Experiment gives Si (Fd-3m) a Poisson's ratio of 0.27 (298 K), a Vickers hardness of 12 GPa, a longitudinal speed of sound of 9 km/s (cubic), a transverse speed of sound of 5.35 km/s (298 K, isotropic average from elastic moduli) and a Debye temperature of 645 K (diamond, 300 K). We ran r²SCAN on diamond cubic elemental silicon [Fd-3m, #227] and found that its ν$_H$ is 0.214, its empirically predicted hardness H$_V$ is 10.35 GPa, its isotropic aggregate V$_P$ is 9.027 km s⁻¹, its S-wave velocity of the polycrystalline material is 5.446 km s⁻¹ and its Debye temperature from elastic constants is 658.5 K.
We ran MACE-MPA-0 (machine-learned potential) on Mn$_2$HgCd [Fm-3m, #225] and found that its formation energy is 0.28 eV atom⁻¹.
When ZrHf$_3$O$_8$ [C222, #21] is calculated with GGA-PBEsol, the volume per atom is 14.0 Å³/atom.
We ran r²SCAN on LaLuAl$_2$O$_6$ [R32, #155] (biaxially strained by +2.4% in the (0001) plane) and found that its lattice constant a is 5.430 angstrom, its c-axis length is 12.72 angstrom, its density is 7.113 g cm⁻³, its mean nearest-neighbor separation is 2.009 angstrom, its minimum first-shell coordination distance d$_{min}$ of O is 1.911 angstrom and its largest O–ligand distance in the first coordination shell is 1.948 angstrom.
We ran revPBE on CsCl-type CoSi [Pm-3m] and found that its DOS near E$_F$ (about ±0.2 eV) is 0.848 states/eV per atom, its Fermi-surface average of v$_F$ is 2.570 10⁵ m/s, its degree of spin polarisation around E$_F$ is -57.26 % and its maximum spin magnetic moment on a single atom is 0.538 μ_B.
In the lab, GaAs (F-43m) shows a shear modulus of 46.6 GPa, a Young's modulus of 119 GPa (single crystal) and a Poisson's ratio of 0.23. When SC16 gallium monoarsenide [Pa-3, #205] is calculated with PET-OMat-S+D3(BJ) (machine-learned potential), the Voigt–Reuss–Hill shear modulus is 39.17 GPa, the E$_{VRH}$ is 97.59 GPa, the stiffness matrix element C11 is 116.7 GPa, the stiffness matrix element C12 is 37.65 GPa, the stiffness matrix element C44 is 38.92 GPa and the ν$_H$ is 0.246.
We ran GGA-PBE on MgZn$_2$O$_3$ [Imm2, #44] (biaxially strained by +1% in the (001) plane) and found that its volume per atom is 12.4 Å³/atom.
When TiTaNbC$_3$ [P-3m1, #164] (P = 2 GPa) is calculated with GGA-PBEsol, the volume per atom is 10.6 Å³/atom.